r²SCAN+rVV10 gives neutral Ru on the Cu site in RuCo$_2$Cu [I$\bar{4}$m2, No. 119] (36-atom cell) a mean density of states in a window of roughly ±0.4 eV centred on E$_F$ of 0.679 states/eV per atom, a spin polarization P close to the Fermi level of -22.94 %, a net spin magnetization integrated over the cell of 48.57 Bohr magnetons and a max. atomic spin moment m$_s$ of 2.096 Bohr magnetons. SCAN+rVV10 gives B2 ScIr [Pm$\bar{3}$m, No. 221] (remark: doubtful: it includes the strain energy of another functional's geometry) an enthalpy of formation of -1.17 eV atom⁻¹. In the lab, ScIr (Pm-3m) shows a formation enthalpy of -180 kJ/mol (give or take 0.031, by direct synthesis calorimetry). DFT (LDA) gives a S substitutional on Se (site 3 of 4) in SiSe$_2$ [P2$_1$/c, No. 14] (1 in 32) (remark: doubtful: it includes the strain energy of another functional's geometry) a ΔE$_{sub}$ of -0.55 eV. DFT (PBEsol) gives a neutral Sc interstitial in ScPbIO$_6$ [P312, No. 149] (27-atom cell, from the pure elements) a ΔE$_f$ of -5.57 eV.